When GaPO4 (P3121) is measured, the electronic permittivity is 2.57 (optical). When GaPO4 (quartz type, P3121) is measured, the refractive index is 1.603 (at 589 nm). With GAM, we obtain for alpha-cristobalite gallium orthophosphate a ⟨ε<sub>∞</sub>⟩ of 2.474 and an orientationally averaged refractive index in the long-wavelength limit of 1.573.